Simulation summary

Formula; Space group; System; Functional; Remark; Result; measured
monoclinic Ge₁₅Si; Pm; -; PBE; -; theoretical Eg 0.00 eV; -
KLaHf2O6; P4/mmm; -; PBEsol; -; softest optical mode frequency at q = 0 (negative if unstable) -59.92 cm^-1; -
As2O5; Fdd2; -; PBEsol; -; formation energy -1.00 eV per atom; As2O5 (P212121): formation enthalpy -921 kJ/mol (298 K)
monoclinic Cd₄S₃Se; Pm; -; PBEsol; -; mean atomic volume 25.6 Å³/atom; -
spinel Sn3N4; Fd-3m; -; SCAN; -; theoretical Eg 0.82 eV; band gap 1.55 eV (γ, spinel)
WPO5; Pnma; +1% biaxial strain in the (001) plane; MS2; doubtful; D(E) averaged from about 0.4 eV below to about 0.4 eV above EF 0.371 states/eV per atom; -
wurtzite GeSi; -; -; PBEsol; -; "GH 55.76 GPa; modulus of elasticity (Hill average) 136.4 GPa; total-energy difference E − E_Cm 20.76 meV atom⁻¹"; -
trigonal B₂NP; P3m1; ε_biax = +2% in the (112̄0) plane; GFN1-xTB (tight binding); -; mean atomic volume 9.3 Å³/atom; -
EuTiO3; I4/mcm; +2.4% biaxial strain in the (001) plane, other dimensions held; LDA; -; magnetic moment 1.36 μ_B/atom; unstrained EuTiO3 (perovskite, slightly tetragonal at low temperature, I4/mcm): saturation moment per atom 1.346 μB (powder, SQUID magnetometry)
trigonal Ga₂SeTe; P3̄m1; -; PBE+D3(BJ); -; "mh* (harmonic average over directions) 0.134 m_0; GH 18.18 GPa; modulus of elasticity (Hill average) 45.17 GPa; single-crystal elastic constant C11 80.63 GPa; single-crystal elastic constant C12 21.27 GPa"; -
tetragonal Sn; I4/mmm; -; PBE; doubtful; "GH 16.57 GPa; modulus of elasticity (Hill average) 42.41 GPa; single-crystal elastic constant C11 51.14 GPa; single-crystal elastic constant C12 22.73 GPa; single-crystal elastic constant C13 19.20 GPa; single-crystal elastic constant C33 65.30 GPa"; "Sn (I41/amd): Young's modulus 45 GPa (293 K); Sn (body-centred tetragonal, I41/amd): shear modulus 19 GPa"
HfTaC2; Cm; -; PBE; -; D(E) averaged from about 0.4 eV below to about 0.4 eV above EF 0.261 states/eV per atom; -
rhombohedral CO₈Ti₃; R3m; -; PBEsol; -; conduction-band effective mass 1.20 m_0; -
hcp Fe; -; -; MEAM (force field); -; bulk elastic modulus 174 GPa; Fe (Im-3m): bulk modulus 170 GPa (isothermal)
trigonal Cu₂GaInO₄; P3̄m1; uniaxial strain ∥ [0001]: -2%; PBE; -; conduction-band effective mass 0.49 m_0; -
HgZnSe2; P3m1; -; Stillinger-Weber (force field); -; "GH 22.51 GPa; modulus of elasticity (Hill average) 59.89 GPa; single-crystal elastic constant C11 100.4 GPa; single-crystal elastic constant C12 47.17 GPa; single-crystal elastic constant C13 38.56 GPa; single-crystal elastic constant C33 84.50 GPa"; -
As₂O₃; -; two-dimensional crystal; PBE+D3; -; E_vac − E_VBM 6.05 eV; -
BaSrMn2O6; P-6m2; +2.4% uniaxial strain along [1-100]; PBE0; not the ground state; maximum spin magnetic moment on a single atom 2.930 Bohr magnetons; -
MgSnSe2; P4/nmm; -; rVV10; doubtful: the gap is so narrow that the bands may be inverted; mh* (harmonic average over directions) 0.341 m_0; -
monoclinic GeO₆Si₂; C2; -; PBEsol; -; mean atomic volume 13.1 Å³/atom; -
trigonal AlCd₆SnZr₁₀; P3̄1m; -; AM05; -; theoretical Eg 0.00 eV; -
tetragonal O₇RuSr₃Zr; I4mm; P = 4 GPa; PBEsol; doubtful: a missing or small moment may come from starting with too little spin, or none; mean atomic volume 13.4 Å³/atom; -
Ti4Sn2CN; P-3m1; -; PBEsol; -; theoretical Eg 0.00 eV; -
orthorhombic Ge₃Si₅; Amm2; -; SevenNet-0 (machine-learned potential); without LO-TO splitting; highest Γ-point phonon frequency 380 cm^-1; -
rhombohedral BiLi₂NbO₆; R3; ε_biax = +3% in the (0001) plane; PBEsol; -; "ΔE vs. the undeformed cell 14.38 meV atom⁻¹; mean in-plane stress σ∥ (positive = tensile) 6.695 GPa"; -
WZ AsIn; -; -; HSE06; -; theoretical Eg 0.24 eV; AsIn (wurtzite, P63mc): band gap 0.48 eV (nanostructure, 10 K, polarized photocurrent spectroscopy)
cubic ThY; Pm3̄m; -; SevenNet-0 (machine-learned potential); doubtful: the cell is unstable against strain in DFT; "single-crystal elastic constant C11 34.87 GPa; single-crystal elastic constant C12 50.47 GPa; single-crystal elastic constant C44 10.24 GPa"; -
tetragonal Co₂IrPd₂Si₅; P4mm; P = 3 GPa; r²SCAN; -; D(E) averaged from about 0.2 eV below to about 0.2 eV above EF 0.510 states/eV per atom; -
beta-InSe; -; -; PBE+D3(BJ); -; "GH 14.32 GPa; modulus of elasticity (Hill average) 36.56 GPa; single-crystal elastic constant C11 63.11 GPa; single-crystal elastic constant C12 21.19 GPa; single-crystal elastic constant C13 12.23 GPa"; -
SnBiInTe4; -; sheet; vdW-DF; doubtful; E_vac − E_VBM 4.92 eV; -
trigonal Al₂CuRu₃; P3̄m1; -; PET-OMat-S (machine-learned potential); without LO-TO splitting; highest Γ-point phonon frequency 334 cm^-1; -
cubic InSn; Pm3̄m; -; MACE-MPA-0 (machine-learned potential); -; mean atomic volume 27.3 Å³/atom; -